Simulation summary

Q: What does r²SCAN+rVV10 give for YPtSb in F-43m?
A: The average volume per atom is 23.5 Å³ per atom.
As measured, it has a volume of 23.05 Å³/atom (diffraction).

Task: estimate the BEEF-vdW result for hexagonal close-packed lutetium.
Answer: C33 95.5 GPa, C44 29.9 GPa and C66 30.9 GPa
When Lu (P63/mmc) is measured, the C33 is 80.86 GPa (single crystal, ultrasonic), the C44 is 26.79 GPa (hcp, single crystal, 300 K, adiabatic) and the C66 is 28.5 GPa (hcp, single crystal, 147.4 K).

Task: estimate the r²SCAN0 result for rock salt thulium monotelluride (4f states included as valence states) (remark: without LO-TO splitting).
Answer: highest-frequency Γ mode without LO–TO splitting 105 cm^-1
Experimentally, it has a zone-centre TO phonon of 115 cm⁻¹ (IR reflectivity).

Task: estimate the MS2 result for full-Heusler Co2SiTi.
Answer: average volume per atom 11.7 Å³ per atom

Q: What does r²SCAN give for L12 ScAl3 in Pm-3m?
A: The a is 4.084 angstrom.
Experiment gives it a = 4.104 Å (cubic).

Q: What does rVV10 give for LuN in Fm-3m?
A: The E_form is -1.87 eV per atom.
In the lab, LuN (Fm-3m) shows a formation enthalpy of -339 kJ/mol (rock salt).

Q: What does LAK give for cubic cadmium sulphide in No. 216?
A: The average volume per atom is 26.5 Å³ per atom.
Experiment gives it a volume of 24.81 Å³/atom (diffraction).

Task: estimate the vdW-DF3-opt2 result for α-molybdenum disilicide.
Answer: average volume per atom 13.5 Å³ per atom
Experiment gives it a volume of 13.42 Å³/atom (diffraction).